Computed values

SiP, sheet by r2SCAN meta-GGA → lattice constant a 3.520 Å, height between the outermost atoms 4.365 Å
ordered GaP₀.₇₅As₀.₂₅ (Cc) by r2SCAN meta-GGA → lattice constant a 7.761 Å, lattice constant b 13.44 Å, lattice constant c 7.478 Å
As₂S₅ (Fdd2), Te_S center (next to 2 As), dopant: Te, 10% by HSE06 hybrid DFT → lattice constant a 11.37 Å, lattice constant b 23.51 Å, lattice constant c 7.101 Å, mean distance from the doped site to its 2 nearest neighbours 2.609 Å
NaCl-type AgCl, Te_Cl center, dopant: Te, 6.25% by DFT (PBEsol) (remark: doubtful: the cells may differ in a second way, such as a distortion that only some of them made, so their differences needn't come from the stated change) → lattice constant a 5.486 Å, mean distance from the doped site to its 6 nearest neighbours 2.735 Å, change in volume per atom 1.922 %
ordered Mg₁.₅Zn₀.₅IrSi (P3m1), Cu_Mg center (next to 4 Ir, 4 Mg and 3 Si), 1 in every 12 substituted by r2SCAN meta-GGA → lattice constant a 4.113 Å, lattice constant c 8.661 Å, mean distance from the doped site to its 11 nearest neighbours 2.716 Å, change in volume per atom -1.042 %
Ti3MnFe2 (P4/mmm), Pt substituting for Fe, 12.5% Pt by DFT (PBEsol) → lattice constant a 2.940 Å, lattice constant c 8.843 Å, mean distance from the doped site to its 8 nearest neighbours 2.617 Å, change in volume per atom 1.925 %
Ta₂PtS₂Se₄, 2D form by r2SCAN meta-GGA → lattice constant a 3.359 Å, lattice constant b 18.87 Å, height between the outermost atoms 3.498 Å
Mo₃W₄Ta (Pmmm) by r2SCAN meta-GGA → lattice constant a 3.170 Å, lattice constant b 4.494 Å, lattice constant c 8.996 Å
CoZr₂ (I4/mcm), Ti_Zr center, 1 in every 16 substituted by r2SCAN meta-GGA → lattice constant a 6.274 Å, lattice constant c 5.531 Å, mean distance from the doped site to its 15 nearest neighbours 3.117 Å, change in volume per atom -1.288 %
Ni₄Ir (I4/m) by DFT (PBEsol) → lattice constant a 5.609 Å, lattice constant c 3.539 Å, density 12.74 g/cm³, mean distance to the nearest neighbour 2.500 Å, shortest distance between two atoms 2.500 Å
NbTa₂Hf₃C₆ (P-1), P_C center (next to 3 Hf, 2 Nb and 1 Ta), 1 in every 12 substituted by r2SCAN meta-GGA → lattice constant a 3.250 Å, lattice constant b 5.649 Å, lattice constant c 8.598 Å, mean distance from the doped site to its 6 nearest neighbours 2.434 Å, change in volume per atom 3.618 %
GaIn₅NAs₅ (P1), Al_In center (site 5 of 5), 1 in every 10 substituted by r2SCAN meta-GGA → lattice constant a 4.095 Å, lattice constant b 7.139 Å, lattice constant c 10.88 Å, mean distance from the doped site to its 4 nearest neighbours 2.442 Å, change in volume per atom -1.950 %
CaPd3V4O12 (Im-3) by r2SCAN meta-GGA → lattice constant a 7.390 Å [experiment: a = 7.403 Å (300 K, diffraction)]
ordered Mg₀.₄Cd₀.₆Se₀.₄Te₀.₆ (Cm), Br_Te center (site 2 of 3), 1 in every 9 substituted by r2SCAN meta-GGA → lattice constant a 14.90 Å, lattice constant b 4.455 Å, lattice constant c 11.02 Å, mean distance from the doped site to its 4 nearest neighbours 2.906 Å, change in volume per atom 0.524 %
pseudolyonsite (V₂Cu₃O₈), Mn_Cu center (site 1 of 2), 1 in every 6 substituted by r2SCAN meta-GGA (remark: not the ground state) → lattice constant a 6.309 Å, lattice constant b 7.998 Å, lattice constant c 6.239 Å, mean distance from the doped site to its 4 nearest neighbours 1.902 Å, change in volume per atom -1.365 %
SnHgAg₂S₂Te₂ (Fmm2) by DFT (PBEsol) → lattice constant a 8.427 Å, lattice constant b 8.790 Å, lattice constant c 12.17 Å, density 6.296 g/cm³, mean distance to the nearest neighbour 2.570 Å, mean distance from S to its 4 nearest neighbours 2.528 Å